1. CoCu intermetallic, thin film exposing the (11-20) face, ~7 Å thick, outermost Co replaced by Al: GGA-PBE work function 4.25 eV
2. cubic PdSe2 (1 0 0), 12.4 Å slab: PW91 work function 4.98 eV [measured: PdSe2 (puckered pentagonal layered, Pbca): work function = 4.88 eV (film, 20 layers, Kelvin probe force microscopy)]